Within PET-OMat-S (machine-learned potential), LiGe2N3 (Cmc2_1) is found to have a V/N of 11.4 Å^3/atom. Hg2Zn3S5 (R3m) was studied in DFT-PBEsol, where its V/N equals 21.5 Å^3/atom. Within EAM (force field), L12 TaCo3 (Pm-3m) is found to have a V/N of 12.3 Å^3/atom. Experimentally, it has a volume of 12.36 Å³/atom (diffraction). Within SevenNet-0 (machine-learned potential), Ru2Rh (C2/m) is found to have a V/N of 14.1 Å^3/atom. Within PET-OMat-S (machine-learned potential), Co2CuAuIn3Al3 (Pm) is found to have a V/N of 17.4 Å^3/atom. GeHfSn4N8 (Pm) was studied in PET-OMat-S+D3(BJ) (machine-learned potential), where its V/N equals 15.9 Å^3/atom. Within MACE-MPA-0 (machine-learned potential), YGaO3 (R32) is found to have a V/N of 12.5 Å^3/atom. SrPbHf2O6 (I-42m) was studied in DFT-PBEsol, where its V/N equals 13.5 Å^3/atom. LiSbTe2 (P-3m1) was studied in optB88-vdW, where its V/N equals 29.6 Å^3/atom. Sn3Ge3Se3Te2S (Amm2) was studied in PET-OMAD-S (machine-learned potential), where its V/N equals 25.4 Å^3/atom. NaAg2CuI4 (P-42m) was studied in PET-MAD-S 1.6 (machine-learned potential), where its V/N equals 34.8 Å^3/atom. ordered CdSe0.75S0.25 (Cm) was studied in SCAN, where its V/N equals 27.7 Å^3/atom. In4GaAs5 (Imm2) was studied in SevenNet-0 (machine-learned potential), where its V/N equals 28.4 Å^3/atom. Within SevenNet-0 (machine-learned potential), MgCdSTe (P3m1) is found to have a V/N of 29.8 Å^3/atom. PtNiTe2 (R3m) was studied in MACE-MPA-0 (machine-learned potential), where its V/N equals 22.4 Å^3/atom. Within DFT-PBE, Y2TaNbO8 (P1) is found to have a V/N of 12.2 Å^3/atom. O'3-NaNiO2 (C2/m) was studied in DFT-r2SCAN, where its V/N equals 9.7 Å^3/atom. In experiments on it, the volume is 9.98 Å³/atom (diffraction). Within DFT-r2SCAN, CaF2-type cobalt disilicide is found to have a V/N of 12.5 Å^3/atom. In experiments on it, the volume is 12.87 Å³/atom (diffraction). Within PET-OMat-S (machine-learned potential), ZnSnN2 (R3m) is found to have a V/N of 14.0 Å^3/atom. ε-iron monosilicide was studied in CHGNet 0.3.0 (machine-learned potential), where its V/N equals 10.9 Å^3/atom. Within DFT-PBEsol, SnSiO4 (P21/c) is found to have a V/N of 9.8 Å^3/atom. YErNi2Sb2 (P-4m2) was studied in PET-OMat-S (machine-learned potential), where its V/N equals 21.2 Å^3/atom. Within PET-OMat-S (machine-learned potential), PtNiGe2 (Pmc2_1) is found to have a V/N of 15.2 Å^3/atom. Within DFT-PBEsol, Rb3NaLi4O4 (Pm) is found to have a V/N of 15.7 Å^3/atom. Ti2GeSiO8 (C2) was studied in rigid-ion Morse (force field) (remark: doubtful), where its V/N equals 21.0 Å^3/atom. Within DFT-PBE, C3Si5 (R3m) is found to have a V/N of 12.5 Å^3/atom. Within DFT-PBEsol, Li4SrCaNb4O14 (Amm2) is found to have a V/N of 11.5 Å^3/atom. Within PET-OMat-S (machine-learned potential), GdFe3 (R-3m) is found to have a V/N of 15.3 Å^3/atom. Measurements on it find a volume of 15.70 Å³/atom (diffraction). magnesium silicon nitride (R3m) was studied in DFT-PBE, where its V/N equals 11.1 Å^3/atom. Within PET-OMAD-S (machine-learned potential), GaAlP2 (R3m) is found to have a V/N of 20.3 Å^3/atom. spinel zinc rhodium oxide was studied in MACE-MPA-0 (machine-learned potential), where its V/N equals 11.6 Å^3/atom. When it is measured, the volume is 11.12 Å³/atom (diffraction). RuCuAl2 (P4/mmm) was studied in PET-OMAD-S (machine-learned potential), where its V/N equals 13.0 Å^3/atom.